DFT results

monoclinic InGaBAlP4 (Pm), uniaxial strain ∥ [001]: -3.6%; MACE-MPA-0 (machine-learned potential); cell volume per atom: 19.5 Å³ per atom
tetragonal Mg4GeSe5 (I4/m), (001)-plane biaxial strain: +1%; DFT (LDA); cell volume per atom: 20.4 Å³ per atom
trigonal InAl5As3P3 (P3m1); PET-OMAD-S (machine-learned potential); cell volume per atom: 22.4 Å³ per atom
Sc2InAlN4 (P4mm), +1.5% biaxial strain in the (001) plane; PET-OMat-S (machine-learned potential); cell volume per atom: 11.5 Å³ per atom
KNaTeBr6 (P312), +0.5% uniaxial strain along [11-20]; DFT (LDA); cell volume per atom: 32.4 Å³ per atom
monoclinic Sr2Al2O5 (C2/m); AM05; cell volume per atom: 12.8 Å³ per atom
tetragonal Bi2O2Te (bismuth oxytelluride) (I4/mmm); MACE-MPA-0 (machine-learned potential); cell volume per atom: 20.6 Å³ per atom
monoclinic Cs2NaInI4 (P2/m), (001)-plane biaxial strain: +3%; DFT (LDA); cell volume per atom: 43.8 Å³ per atom
hexagonal Co5PtCu6 (P-62m); DFT (r2SCAN); cell volume per atom: 11.7 Å³ per atom
tetragonal PVO4 (I4_1/amd); DFT (PBEsol); cell volume per atom: 9.7 Å³ per atom [lab value: PVO4 (Cmcm): volume 10.65 Å³/atom (diffraction)]
hexagonal-diamond germanium; WC; cell volume per atom: 23.5 Å³ per atom [lab value: Ge (Fd-3m): volume 22.64 Å³/atom (298 K, diffraction)]
rhombohedral CdGa4P4S (R3m); DFT (PBEsol); cell volume per atom: 20.9 Å³ per atom
SiSSe (Cc); PBE0; cell volume per atom: 24.6 Å³ per atom
rock salt strontium monoxide, at p = 8 GPa; DFT (PBEsol); cell volume per atom: 15.7 Å³ per atom [lab value: SrO (Fm-3m) at ambient pressure: volume 17.01 Å³/atom (diffraction)]
rhombohedral CsLaO2 (R3m); PET-MAD-S 1.6 (machine-learned potential); cell volume per atom: 21.1 Å³ per atom
tetragonal Nb3Au2 (I4/mmm), (001)-plane biaxial strain: -2.4%; MACE-MPA-0 (machine-learned potential); cell volume per atom: 17.7 Å³ per atom [lab value: unstrained Nb3Au2 (I4/mmm): volume 17.34 Å³/atom (diffraction)]
Zn2GaPN4 (I-4); DFT (LDA); cell volume per atom: 10.4 Å³ per atom
GeC (P-6m2); PET-OMat-S (machine-learned potential); cell volume per atom: 11.4 Å³ per atom
orthorhombic VPt2 (Cmcm); MACE-MPA-0 (machine-learned potential); cell volume per atom: 14.8 Å³ per atom [lab value: VPt2 (Immm): volume 14.39 Å³/atom (diffraction)]
hexagonal RhCu2 (P-62m); DFT (PBEsol); cell volume per atom: 12.5 Å³ per atom
YCuRh2C (P4/mmm); PET-OMat-S (machine-learned potential); cell volume per atom: 14.4 Å³ per atom
trigonal Sr2CaO3 (P-3m1); DFT (PBEsol); cell volume per atom: 15.8 Å³ per atom
monoclinic Ag2CdSnSTe3 (Cm); PET-OMat-S (machine-learned potential); cell volume per atom: 32.2 Å³ per atom
cubic Li2IrSb (F-43m); SCAN; cell volume per atom: 14.6 Å³ per atom